Computed values

[SevenNet-0 (machine-learned potential)] Cu₅Ga (Cmmm): VRH shear modulus G = 24.19 GPa, isotropic Young's modulus in the Voigt–Reuss–Hill (VRH) scheme = 68.05 GPa, Poisson's ratio (Hill) = 0.407, aggregate compressional wave velocity V_P = 4.206 km/s, polycrystalline transverse sound velocity = 1.668 km/s, θ_D^el = 243.5 K
[hybrid DFT (HSE06)] ordered CdS₀.₂Te₀.₈ (I-4), strained +3.38% in shear between [001] and [110]: calculated E_g = 1.46 eV
[PET-OMat-S (machine-learned potential)] BC8 silicon, (001) biaxial strain, ε = -3%: volume per atom = 17.7 Å^3/atom; vs measured: unstrained Si (Ia-3): volume 18.26 Å³/atom (diffraction)
[DFT (r2SCAN)] RbYSnBr₆ (P312), keeping the RbScSnBr₆ lattice: nearest-neighbor distance averaged over all atoms = 2.875 Å, average of the 6 shortest interatomic distances from the Y site = 2.793 Å
[hybrid DFT (HSE06)] Sr₂PtAu (P4/mmm): calculated E_g = 0.00 eV
[hybrid DFT (HSE06)] magnesium selenide (MgSe) (P4₂/mnm), under biaxial strain of +1.6% in the (100) plane, other dimensions fixed: calculated E_g = 3.47 eV; vs measured: unstrained MgSe (zinc blende, F-43m): band gap 4.05 eV (300 K)
[BEEF-vdW] W₃Zn (Pm-3n): DOS near E_F (about ±0.2 eV) = 0.415 states/eV per atom
[DFT-PBEsol] CaCdF₄ (P4/mmm): polycrystalline transverse sound velocity = 2.740 km/s, θ_D^el = 387.1 K